compound; space group; case; method; remark; mean atomic volume [Å³/atom]; measured
In4AsBi3; R3m; -; LDA; -; 35; -
AgBO₄Zn₂; No. 121; -; PET-OMat-S (machine-learned potential); -; 11; -
BiCu₅; No. 12; -; PET-MAD-S 1.6 (machine-learned potential); -; 14; -
BaCaAgAuBi2; C2/m; -; PET-OMat-S (machine-learned potential); -; 30; -
Hg₇Se₅Te₂; No. 166; -; PET-MAD-S 1.6 (machine-learned potential); -; 25; -
PdGeS4; P2/m; at 4 GPa; vdW-DF-C09; -; 17; -
WC-type tantalum nitride; -; -; HSE12s; -; 11; volume = 10.78 Å³/atom (diffraction)
Al2BP3; P3m1; -; r²SCAN+D3(BJ); -; 17; -
S₂Se₂Sn₅Te; No. 160; -; HSE06; -; 28; -
CaK₂S₄Zr; No. 10; -; PET-OMat-S (machine-learned potential); -; 25; -
zinc silicate; No. 121; -0.5% uniaxial strain along [001]; PBEsol; -; 12; unstrained Zn2SiO4 (R-3): volume = 12.46 Å³/atom (diffraction)
Ge₅S₄Se; No. 166; -; r2SCAN; -; 20; -
BaSn₂SrZn₂; No. 164; -; HSE06; -; 30; -
AgZnPO4; I-4; -1.6% biaxial strain in the (001) plane; MS0; -; 14; unstrained AgZnPO4 (P21/c): volume = 14.08 Å³/atom (296 K, diffraction)
Al₂GaSb₃; No. 20; -; PET-OMAD-S (machine-learned potential); -; 29; -
AlPSi; No. 156; -; PET-OMAD-S (machine-learned potential); -; 20; -
HfRuZnZr; No. 139; -; HSE06; -; 18; -
Fe₃Ni₅; No. 10; -; HISS; doubtful: it relaxed to a cell whose proportions differ from the given one's by over 8%; 12; -
Sb₂SeY₃; No. 12; -; PBEsol; -; 27; -
Cl₄F₂K₂Si; No. 12; -; PBEsol; -; 23; -
Al₃As₂In₄Sb₅; No. 160; +2% uniaxial strain along [0001]; MACE-MPA-0 (machine-learned potential); -; 32; -
GaZn₅Zr; No. 123; -; r²SCAN+SOC; -; 17; -
Bi₂La₃PSbY; No. 6; -; r²SCAN+D3(BJ); -; 32; -
Ca3PCl3; Pm-3m; -; PBEsol; -; 25; volume = 26.22 Å³/atom (diffraction)
Ga5P2As2Sb; R3m; -; PBEsol; -; 23; -
D022 tantalum trialuminide; -; -1% biaxial strain in the (001) plane; PBEsol; -; 15; unstrained TaAl3 (I4/mmm): volume = 15.75 Å³/atom (293 K, diffraction)
InPdRhY; No. 216; -; r2SCAN; -; 19; -
Ge₂HfNi₂; No. 139; -; AM05; -; 14; -
BaGeSr; No. 216; -; r2SCAN; -; 41; -
Ba₂O₅Sc₂; No. 123; -; rigid-ion Morse (force field); -; 16; -
MgTe; Cmc21; -; revTPSS; -; 34; MgTe (P63mc): volume = 32.42 Å³/atom (diffraction)
GaIO₆Pb; No. 149; +1% biaxial strain in the (0001) plane; r2SCAN; -; 14; -